First-principles data

We ran PBEsol on AuCu3-type ScIn3 and found that its cell volume per atom is 22.1 A^3/atom. In the lab, it shows a volume of 22.18 Å³/atom (diffraction).
When NbAs2 (C2/m) is calculated with HSE06, the calculated energy gap is 0.00 eV. In experiments on it, the band gap is 0 eV (a metal, no gap).
When matlockite-type CaFCl (at 4 GPa) is calculated with PBEsol, the relative change in volume ΔV/V0 is -5.627 %.
We ran PBEsol on Ga3NP2 (I-4m2) (ε_biax = +1.5% in the (001) plane) (remark: doubtful) and found that its mean in-plane stress σ∥ (positive = tensile) is 2.384 GPa.
We ran PBEsol on CaMg2N2 (P-3m1) and found that its bulk modulus B is 108 GPa.
When AgMo (P4/nmm) is calculated with PET-OMat-S (machine-learned potential) (remark: without LO-TO splitting), the highest optical phonon frequency at Γ is 226 cm⁻¹.
We ran RPBE on VWCO (R3m) and found that its E_f is -0.62 eV/atom.
We ran PBEsol on hexagonal close-packed Ag (ε_biax = -0.5% in the (0001) plane) and found that its relative change in the (0001) interplanar spacing is 0.418 %.
When cubic ZnS (under uniaxial strain of -1.5% in the [111] direction) is calculated with MACE-MPA-0 (machine-learned potential), the cell volume per atom is 20.0 A^3/atom. In the lab, unstrained ZnS (F-43m) shows a volume of 20.51 Å³/atom (diffraction).
When Cu3P (P6_3/mmc) is calculated with PBEsol, the density ρ is 7.434 g/cm^3, the mean distance to the closest neighbouring atom is 2.311 Å, the unit cell dimension a is 4.013 Å, the cell length c is 7.098 Å and the mean radius of the first coordination shell around the copper site is 2.553 Å. Experimentally, Cu3P (P63cm) has a density of 7.15 g/cm³.
When TaNbC2 (P-3m1) is calculated with PBEsol, the bulk modulus B is 302 GPa.
When PtNiAl3 (P3m1) is calculated with RPBE, the DOS near EF (about ±0.2 eV) is 0.208 states/eV per atom.
We ran r2SCAN+D4 on MgO (at 4.5 GPa) and found that its hole effective mass (harmonic mean over directions) is 0.898 m_0.
When ZrVB2 (P4/mmm) is calculated with SevenNet-l3i5 (machine-learned potential), the cell volume per atom is 12.7 A^3/atom.
We ran PBE on Ti2AlC MAX phase (at 15 GPa) and found that its DOS near EF (about ±0.2 eV) is 0.350 states/eV per atom.
We ran PBE on TiSiC2 (P3m1) and found that its calculated energy gap is 1.11 eV.
We ran PBEsol on purple plague (AuAl2) (Fm-3m) and found that its E_f is -0.46 eV/atom. Measurements on it find a formation enthalpy of -30.2 kcal/mol (298 K).
When rutile-type IrO2 (ε_biax = +0.8% in the (001) plane) is calculated with SevenNet-l3i5 (machine-learned potential), the cell volume per atom is 11.1 A^3/atom. Experimentally, unstrained IrO2 (P42/mnm) has a volume of 10.68 Å³/atom (diffraction).
We ran r²SCAN on In2PSb (R-3m) and found that its min. optical phonon freq. at Γ (imag. as negative) is 77.40 cm⁻¹.
When AlSb is calculated with LDA, the hole effective mass (harmonic mean over directions) is 0.176 m_0. When AlSb (F-43m) is measured, the hole mass is 0.4 m_e (mean value).
When hcp Y (ε_biax = +0.75% in the (11-20) plane) is calculated with MEAM (force field), the energy relative to the unstrained structure is 0.956 meV/atom and the mean in-plane stress σ∥ (positive = tensile) is 0.611 GPa.
We ran GW (G₀W₀@PBE) on tetragonal PbTiO3 (P4mm) (+2.4% biaxial strain in the (001) plane) and found that its calculated energy gap is 3.35 eV.
When PdNiSi4 (P4/mmm) is calculated with r²SCAN, the min. optical phonon freq. at Γ (imag. as negative) is 106.9 cm⁻¹.
We ran PBE on L12 Pt3In (Pm-3m) and found that its cell volume per atom is 16.6 A^3/atom. As measured, it has a volume of 15.86 Å³/atom (diffraction).
We ran PET-OMAD-S (machine-learned potential) on half-Heusler TiRhSb (F-43m) and found that its bulk modulus B is 135 GPa.
When ordered ZnS0.5Te0.5 (P-4m2) (ε_biax = -1.5% in the (001) plane) is calculated with PBEsol, the bulk modulus B is 66 GPa.
We ran SevenNet-0 (machine-learned potential) on β-MgPd3 (Pm-3m) and found that its cell volume per atom is 15.7 A^3/atom.
When Ti3CdN (Pm-3m) is calculated with PBEsol (remark: without LO-TO splitting), the highest optical phonon frequency at Γ is 629 cm⁻¹.
We ran PET-OMAD-S (machine-learned potential) on Heusler HfNi2Ga (remark: without LO-TO splitting) and found that its highest optical phonon frequency at Γ is 193 cm⁻¹.
We ran LDA on ordered Mg0.5Zn0.5O (R-3m) (under uniaxial strain of +1.6% in the [1-100] direction) and found that its energy relative to the unstrained structure is 2.116 meV/atom and its σ (uniaxial, tension positive) is 4.502 GPa.
We ran PBE+D4 on AlN (ε_biax = +0.5% in the (10-10) plane) and found that its hole effective mass (harmonic mean over directions) is 0.667 m_0, its energy relative to the unstrained structure is 0.614 meV/atom and its mean in-plane stress σ∥ (positive = tensile) is 2.001 GPa.
When Pt2Ga3 (P-3m1) is calculated with PBEsol, the density ρ is 12.23 g/cm^3, the mean distance to the closest neighbouring atom is 2.523 Å, the unit cell dimension a is 4.245 Å, the cell length c is 5.214 Å and the mean distance d_avg of the 11 nearest atoms from the Pt site is 2.717 Å. Experiment gives Pt2Ga3 (P-3m1) a = 4.23, c = 5.18 Å (Ni2Al3 type, X-ray diffraction).